DFT results

According to MACE-MPA-0 (machine-learned potential), Mg₃B₂Se₆ in Pnnm has a compression modulus of 46 GPa.
At the GFN1-xTB (tight binding) level, V₄CN₃ in Pmmm shows a compression modulus of 180 GPa.
According to r²SCAN, AuIn₂Sb₃ in Imm2 has a compression modulus of 47 GPa.
At the PET-OMat-S (machine-learned potential) level, Sn₄Ge₂Se₃Te₃ in P3m1 shows a compression modulus of 30 GPa.
According to GGA-PBEsol, cubic MnKF₃ has a compression modulus of 69 GPa. Measurements on MnKF3 (Pm-3m) find a bulk modulus of 64 GPa (cubic perovskite, 298 K, Murnaghan equation of state fit, X-ray diffraction under pressure).
According to PET-OMat-S (machine-learned potential), VGeO₄ in I4₁md has a compression modulus of 220 GPa.
At the LDA level, CoAl₂ in P4/mmm shows a compression modulus of 141 GPa.
At the MACE-MPA-0 (machine-learned potential) level, Zn₅Cd₂O₇ in R3m shows a compression modulus of 111 GPa.
According to PET-OMAD-S (machine-learned potential), CuAu-type BiLi has a compression modulus of 38 GPa.
According to PET-OMat-S (machine-learned potential), Hg2SeTe in P3m1 has a compression modulus of 36 GPa.
According to Stillinger-Weber (force field), Cd2HgS2Se in P3m1 has a compression modulus of 61 GPa.
According to SevenNet-0 (machine-learned potential), HgZnS₂ in P-4m2 has a compression modulus of 56 GPa.
At the GGA-PBE level, AuAgSc2 in Fm-3m shows a compression modulus of 93 GPa.
According to GGA-PBE, Ru in Fm-3m has a compression modulus of 312 GPa. Measurements on Ru (hcp, P63/mmc) find a bulk modulus of 323.4 GPa (powder, 300 K, XRD compression curve to 151 GPa).
According to GGA-PBE, Au in Fm-3m has a compression modulus of 140 GPa. In experiments on Au (Fm-3m), the bulk modulus is 167 GPa (fcc, commercial purity).
According to GFN1-xTB (tight binding), PbSi₅C₆ in P31m has a compression modulus of 186 GPa.